First-principles data

HgCdSeTe in Pmm2, orthorhombic; PET-OMat-S+D3(BJ) (machine-learned potential) (remark: without LO-TO splitting); highest Γ-point phonon frequency: 172 cm^-1
PtSnS3Se, nanosheet, uniaxial Δa/a_0 = +3%, with a the shortest lattice vector; PBE; transverse in-plane strain ε_trans: -0.585 %
wurtzite zinc sulfide in P6_3mc, hexagonal; LDA (remark: without LO-TO splitting); highest Γ-point phonon frequency: 352 cm^-1; vs observed: ZnS (F-43m): highest zone-centre phonon = 277 cm⁻¹ (Raman scattering at room temperature)
Sn2SbNbO6 in Pmm2; r2SCAN; density of states within about 0.2 eV of the Fermi energy: 0.234 states/eV per atom
Ge5Si3 in Pmm2, +1.5% uniaxial strain along [100]; r2SCAN; computed lowest direct band-gap energy E_dir: 0.691 eV
cesium calcium hydride (CsCaH3) in Pm-3m, cubic, (111) biaxial strain, ε = +2%; r2SCAN+D4 (remark: without LO-TO splitting); highest Γ-point phonon frequency: 978 cm^-1
SnHfCs4Cl12 in R-3m, rhombohedral, (10-10) biaxial strain, ε = +1.5%; PET-OMat-S (machine-learned potential); volume per atom: 35 Å³ per atom
TaNbSe5 in I4mm; LDA; volume per atom: 38 Å³ per atom
YAl2InN4 in P2/m; r2SCAN; volume per atom: 11 Å³ per atom
ZrMn6O8 in R-3m, rhombohedral; r2SCAN; net spin moment: 0.0 Bohr magnetons per atom
AlGa2P3 in P3m1, trigonal; PBEsol; calculated density: 3.549 g/cm^3; mean distance to the closest neighbouring atom: 2.357 angstrom; cell length a: 3.842 angstrom; c-axis lattice parameter: 18.98 angstrom; average P-site bond length (4 nearest neighbors): 2.360 angstrom
Al5CuAg4 in P-6m2, hexagonal; PBEsol; computed band-gap energy: 0.0 eV
copper gallium sulfide (CuGaS2) in I-42d, tetragonal, using the CuGaSe2 cell parameters; PBE; mean distance to the closest neighbouring atom: 2.450 angstrom; average S-site bond length (4 nearest neighbors): 2.457 angstrom
SnCo2PO7 in Cm, monoclinic; PBE+U; volume per atom: 12 Å³ per atom
GaInNAs in P3m1, trigonal; r2SCAN (remark: without LO-TO splitting); highest Γ-point phonon frequency: 505 cm^-1
AlGaAsP in Cm, monoclinic, uniaxial [100] strain of +3%; LDA (remark: doubtful: the result may owe much to the strain of another method's geometry); computed band-gap energy: 1.2 eV